Calculated properties

With r2SCAN+rVV10, we obtain for Mg3MnTe4 (P-4m2) an electron occupation of the 3d subshell per manganese atom of 5.4, an occupied Mn 3d band center relative to the valence band maximum of -2.50 eV, an electron occupation of the 5s subshell per tellurium atom of 1.8, an occupied Te 5s band center relative to the valence band maximum of -10.08 eV, an electron occupation of the 5p subshell per tellurium atom of 5.3 and an occupied Te 5p band center relative to the valence band maximum of -1.61 eV. With r2SCAN meta-GGA, we obtain for Y2Rh2Ir3B4 (No. 69) a N(E_F) of 0.32 per eV per atom. Calculations on AuTe2S (No. 2) with r2SCAN+rVV10 yield a DOS at the Fermi level (SOC included) of 0.33 per eV per atom. With r2SCAN+rVV10, we obtain for C7H8O3 (No. 14) a heat of formation of -0.3 eV atom⁻¹. Calculations on LaVO4 (No. 14) with HSE06 hybrid DFT yield a calculated VBM–CBM gap of 5.2 eV. When LaVO4 (P21/c) is measured, the band gap is 3.5 eV (monoclinic monazite, powder). With r2SCAN+U, we obtain for TaWO4 (No. 65) (remark: Two compounds that might be among its lowest competing phases, W8O21 (from the Materials Project, space group Pbam, with 116 atoms in its primitive cell) and W25O73 (from the Materials Project, space group P2/c, with 196 atoms in its primitive cell), went uncalculated, so the energy above the hull may be too low) a distance to the convex hull of 76 meV per atom. Calculations on TlPbSbBr6 (No. 163) with r2SCAN meta-GGA yield a non-SOC r2SCAN band gap of 2.36 eV. Calculations on CaLaCuTeS2 (No. 63) with r2SCAN+rVV10 yield a m_h* (∥ a) of 0.23 m0, a m*_h,∥c of 2.1 m0 and a hole effective mass along the b axis of 4.7 m0.